Simulation summary

[GGA-PBEsol] B2 RuAl [Pm-3m, no. 221]: density of states within about 0.2 eV of the Fermi level = 0.778 states/eV per atom, mean Fermi velocity = 5.671 10⁵ m/s, shear modulus (Hill average) = 115.5 GPa, Young's modulus (Hill average) = 295.0 GPa, elastic constant C11 = 340.1 GPa, elastic constant C12 = 160.8 GPa; vs measured: shear modulus 106 GPa (polycrystal, experimental column of Table 8), Young's modulus 271 GPa (polycrystal, experimental column of Table 8)